Calculated properties

CsTlNpF6 (P312, trigonal)
functional: DFT-r2SCAN
E_coh: 4.69 eV per atom
volumetric mass density: 5.05 g/cm³

Cs3K2AuBi2 (R-3m, rhombohedral)
functional: r²SCAN+rVV10
EFG tensor eigenvalue Vzz for Au: -46.0 ×10²¹ V/m²
asymmetry parameter of the electric field gradient at Au: 0.00

Nb5Ir4Zn (P4/mmm, tetragonal)
functional: DFT-r2SCAN
distance to the convex hull: 61 meV per atom

K2Ag2TeO6 (C2/m, monoclinic)
functional: r²SCAN shifted to the HSE06 gap
589 nm absorption coefficient due to k-conserving transitions: 29 per μm

CrPdAu2 (Fm-3m, cubic)
functional: r²SCAN + spin-orbit coupling
Cr orbital magnetic moment (spin quantization axis along c): -0.022 μ_B
Pd orbital magnetic moment (spin quantization axis along c): 0.011 μ_B
m_orb(Cr) for M ∥ a: -0.010 μ_B
m_orb(Pd) for M ∥ a: 0.015 μ_B

Cu2CrS4 (I-42m, tetragonal)
functional: r²SCAN+rVV10 and r²SCAN
electron polaron mass: 2.0 m0

gillespite-type SrCrSi4O10, temperature: 300 K
functional: r²SCAN+U
heat-carrier mean free path (median): 2.2 nm
τ_median of heat-conducting phonons: 1.0 ps

BaMnSbF (P4/nmm, tetragonal)
functional: DFT-r2SCAN
antiferromagnetic transition temperature: 173 K
mean-field critical temperature: 745 K
magnon bandwidth W: 84 meV
maximum spin wave speed c_max: 23 km/s
experimental value: Néel temperature = 272 K (by neutron diffraction, on a powder)

melt-quenched amorphous Bi0.59Nb0.41O1.91
functional: DFT-r2SCAN
remark: a learned potential made the glass
zero-frequency dielectric constant: 33.012

Sc5Rh (C2/m, monoclinic)
functional: DFT-r2SCAN
antiferromagnetic transition temperature: 116 K
mean-field critical temperature: 231 K
Weiss temperature θW: 145 K

RhAu2Zn6 (C2/m, monoclinic)
functional: DFT-r2SCAN
EFG tensor eigenvalue Vzz for Au: -8.98 ×10²¹ V/m²
asymmetry parameter of the electric field gradient at Au: 0.25
modulus of the gold nuclear quadrupole coupling e²Qq/h: 119 MHz
highest zero-field quadrupole resonance frequency of the Au nuclei: 60.0 MHz

ZrFeCo2 (R-3m, rhombohedral)
functional: r²SCAN + spin-orbit coupling
MAE/V: 0.10 MJ/m³
MCA energy: 0.012 meV per magnetic atom

WRhPt (I4mm)
functional: DFT-r2SCAN
EFG tensor eigenvalue Vzz for W: 1.50 ×10²¹ V/m²
EFG tensor eigenvalue Vzz for Pt: 5.93 ×10²¹ V/m²
asymmetry parameter of the electric field gradient at Pt: 0.00

GeAs2O4 (P21/c), Al on Ge's site, in the growth that favours it most
functional: r²SCAN with HSE06 band edges
defect formation energy at the valence band maximum (q = +1): -0.36 eV

Ca4(CN2)N2 (Pnma, orthorhombic), temperature: 300 K
functional: DFT-r2SCAN
κ-weighted median phonon lifetime for transport along the most conductive direction: 2.0 ps

Rb4Np3PuSe8 (R-3m, rhombohedral)
functional: r²SCAN+rVV10 shifted to the HSE06 gap
calculated energy difference ΔE (absorption onset minus band gap): 0.22 eV
direct absorption onset at α = 10 μm⁻¹: 1.93 eV
589 nm absorption coefficient due to k-conserving transitions: 9.2 per μm
ideal solar cell efficiency for a 0.5 μm thick absorber with direct absorption only: 26.8 %

Ti2AuZn6 (Cmmm, orthorhombic)
functional: DFT-r2SCAN
modulus of the gold nuclear quadrupole coupling e²Qq/h: 101 MHz
highest zero-field quadrupole resonance frequency of the Au nuclei: 50.7 MHz

Cs2Ni3S4 (P63/mmc), F on S's site, site 4f at 1/3 2/3 0.65
functional: DFT-HSE06
(1+/0) donor level above the valence band: 0.65 eV
(1+/0) donor level below the conduction band: 1.73 eV

SrMg2AuZn (I4mm, tetragonal), 197Au Mössbauer parameters
functional: DFT-r2SCAN
Au quadrupole splitting: -1.57 mm/s
EFG tensor eigenvalue Vzz for Au: -14.8 ×10²¹ V/m²
asymmetry parameter of the electric field gradient at Au: 0.00

Sc2PtZn2 (Cmmm, orthorhombic)
functional: DFT-r2SCAN
EFG tensor eigenvalue Vzz for Pt: -18.2 ×10²¹ V/m²
asymmetry parameter of the electric field gradient at Pt: 0.75

vertical Bi2Te3/Sb2Te2Se heterostructure of monolayers
functional: r²SCAN+rVV10 with HSE06 band edges
remark: unreliable, as it has next to no gap; this method failed a lab check: barrier for holes
Ev(Sb2Te2Se) - Ev(Bi2Te3): 0.386 eV

film of NaMgF3(001) on PbSe(110)
functional: r²SCAN+rVV10 with HSE06 band edges
remark: this method missed its lab check
Ec(NaMgF3) - Ec(PbSe): 3.69 eV

C12H11Br2HgN9O (P-1, triclinic)
functional: r²SCAN+rVV10
EFG tensor eigenvalue Vzz for Hg: -36.9 ×10²¹ V/m²
asymmetry parameter of the electric field gradient at Hg: 0.14
modulus of the mercury nuclear quadrupole coupling e²Qq/h: 345 MHz
highest zero-field quadrupole resonance frequency of the Hg nuclei: 173 MHz

melt-quenched amorphous silicon-nitrogen (42.9 at.% Si and 57.1 at.% N), nitrogen vacancy defect, site-averaged, EF − E_VBM = 0, N2 molecules as the reservoir
functional: DFT-r2SCAN
remark: the same calculation in HSE06 failed its lab check in oxides; a learned potential made the glass; a lower structure may be missing
E_f (q = +2): 1.87 eV
E_f (q = +1): 1.50 eV
E_f (q = 0): 3.19 eV
E_f (q = -1): 5.19 eV

Cu2Ga2Te3S (C2, monoclinic)
functional: GW (G₀W₀@r²SCAN)
calculated band gap Eg: 1.48 eV

Sc2Ti2GeSi (P4mm, tetragonal), neutral scandium vacancy defect, Wyckoff 1a, (x, y, z) = (0, 0, 0), Sc-rich chemical potentials
functional: DFT-r2SCAN
remark: ends as Ti on Sc's site beside a vacancy of Ti
ΔEf: 2.90 eV

SrSc5In3 (P63/mcm, hexagonal)
functional: DFT-r2SCAN
Curie temperature TC: 111 K
mean-field critical temperature: 201 K
Weiss temperature θW: 201 K

Rb2Li14Pb3O14 (Immm), Sb on Pb's site, site 2c at 0.5 0.5 0, in the growth that favours it most
functional: r²SCAN with HSE06 band edges
remark: further charges may be stable
defect formation energy at the valence band maximum (q = +1): -1.52 eV

Ca2IrAuN (P4/mmm, tetragonal)
functional: DFT-r2SCAN
luminous transmittance of a 10 nm thick film: 34 %

Sc3Mg3Pt2 (P-62m, hexagonal)
functional: DFT-r2SCAN
EFG tensor eigenvalue Vzz for Pt: 23.5 ×10²¹ V/m²
asymmetry parameter of the electric field gradient at Pt: 0.00

La8AuGa2 (C2/m, monoclinic)
functional: DFT-r2SCAN
EFG tensor eigenvalue Vzz for Au: 6.15 ×10²¹ V/m²
asymmetry parameter of the electric field gradient at Au: 0.93
modulus of the gold nuclear quadrupole coupling e²Qq/h: 81.3 MHz
highest zero-field quadrupole resonance frequency of the Au nuclei: 46.1 MHz

Sr2Ca2Bi2Se (I4/mmm)
functional: r²SCAN + spin-orbit coupling
remark: The undoped crystal's own electrons and holes change the coefficient by 10 μV/K or more up to 10¹⁸ per cm³ at 900 K, and the second set's often at heavier doping and lower temperature too. Those values hang on the gap, and on giving electrons and holes the same relaxation time. r2SCAN usually makes a gap too narrow. HSE06 gives these bands a gap of 0.48 eV
thermopower S (undoped, T = 900 K): -27 μV K⁻¹